Calculated properties

Formula & Space group & Case & measured & Functional & Remark & Result \\
\hline
Hf4Zr2CO2 & C2/m & - & - & HSE06 & - & volume 15.8 Å3/atom \\
ZrPtSSe$_{3}$ & Pm, #6 & neutral sulfur-on-platinum antisite, simulation box of 24 atoms & - & evGW0@r2SCAN & - & calculated widest band gap in the vicinity of the Fermi level 1.072 eV; calculated gap between the highest occupied and lowest unoccupied levels 1.072 eV \\
SrAl2O4 & C2 & - & SrAl2O4 (P21): volume = 13.71 Å³/atom (diffraction) & LDA & - & volume 13.2 Å3/atom \\
Y$_{2}$Rh$_{3}$PdGa$_{4}$ & C222, #21 & - & - & r²SCAN & - & mean density of states in a window of roughly ±0.4 eV centred on E$_{F}$ 0.538 states/eV per atom \\
Pd$_{2}$InGa & P4/mmm, #123 & (110) face, 6.5 Å thick film & - & GGA-PBEsol & - & calculated band gap 0.00 eV \\
K$_{2}$PbSSe & P2$_{1}$/m, #11 & (010) face, 6.5 Å thick film & - & optB88-vdW & - & electron affinity (EA) 1.44 eV \\
MgTmSn & I4/mmm & - & - & PET-OMat-S (machine-learned potential) & - & formation energy per atom -0.52 eV atom⁻¹ \\
Sn$_{2}$PtS$_{6}$ & R$\bar{3}$, #148 & - & - & r2SCAN+D3(BJ) & - & m$_{e}$* 0.98 m_e \\
Zr$_{7}$TaAu$_{2}$C$_{4}$As$_{2}$ & Cm, #8 & dopants on mutually distant sites & - & CHGNet 0.3.0 (machine-learned potential) & doubtful: the cell, or its vacuum, may be too small for this result & pairwise interaction energy ΔE$_{int}$ (positive = repulsive) 0.035 eV \\
Ni5O8 & C2/m & (100) surface, 13.5 Å film & - & r²SCAN & not the ground state & ionization energy 5.53 eV \\
BaSr$_{2}$SnN & P2/m, #10 & yttrium-for-barium substitution, 1/6 substitution & - & HSE06 & - & substitutional energy -2.29 eV \\
ZrMoGe & Pnma, #62 & (010) face, 3.5 Å thick film & - & r2SCAN+SOC & - & γ$_{surf}$ 2.14 J/m2 \\
Hf$_{4}$GeC$_{2}$Bi & P$\bar{6}$m2, #187 & (11$\bar{2}$0) face, 8.3 Å thick film & - & HISS & - & mean density of states in a window of roughly ±0.2 eV centred on E$_{F}$ 0.307 states/eV per atom \\
Ir$_{2}$CoNiAl$_{4}$ & P4/mmm, #123 & silver-for-nickel substitution, 1/4 substitution & - & BLYP & - & mean density of states in a window of roughly ±0.4 eV centred on E$_{F}$ 0.392 states/eV per atom; spin polarization near E$_{F}$ 5.17 %; net spin magnetisation per cell 1.916 Bohr magnetons; maximum local spin moment 0.506 Bohr magnetons \\
Ga4Al3As7 & Imm2 & P substituting for As (site 4 of 7), 1 in 14 & - & HSE06 & - & calculated widest band gap in the vicinity of the Fermi level 1.894 eV; calculated gap between the highest occupied and lowest unoccupied levels 1.894 eV \\
YAu$_{8}$Al$_{2}$ & C2/m, #12 & lanthanum-for-yttrium substitution, 1/4 substitution & - & GGA-PBEsol & - & mean density of states in a window of roughly ±0.4 eV centred on E$_{F}$ 0.289 states/eV per atom \\
Ag$_{3}$SF$_{2}$ & Immm, #71 & (010) face, 9.8 Å thick film & - & GGA-PBEsol & - & γ$_{surf}$ 0.41 J/m2 \\
VMo$_{2}$ & Cmcm, #63 & neutral molybdenum-on-vanadium antisite, simulation box of 36 atoms & - & r2SCAN+SOC & - & mean density of states in a window of roughly ±0.4 eV centred on E$_{F}$ 0.552 states/eV per atom \\
HfSnPtS$_{6}$ & P312, #149 & - & - & LDA & doubtful: it includes the strain energy of another functional's geometry & formation energy per atom -0.83 eV atom⁻¹ \\
LaGaAl & P6$_{3}$/mmc, #194 & germanium-for-gallium substitution, 1/8 substitution & - & LDA & doubtful: it includes the strain energy of another functional's geometry & substitutional energy -0.57 eV \\
CaIn2 & P63/mmc & (11-20) surface, 7.3 Å film & - & GGA-PBEsol & doubtful: the cells may differ in a second way, such as a distortion that only some of them made, so their differences needn't come from the stated change & WF 3.80 eV \\
MgCdZn$_{2}$Te$_{4}$ & P3m1, #156 & (11$\bar{2}$0) face, 8.8 Å thick film & - & HSE06 & - & calculated band gap 2.86 eV \\
SrCa$_{3}$Zn$_{2}$ & P4mm, #99 & - & - & GGA-PBEsol & - & lowest optical-branch frequency at the BZ center (negative for an imaginary mode) 47.25 cm-1 \\
Mg$_{3}$STe$_{2}$ & Imm2, #44 & - & - & r²SCAN & - & volume 29.5 Å3/atom \\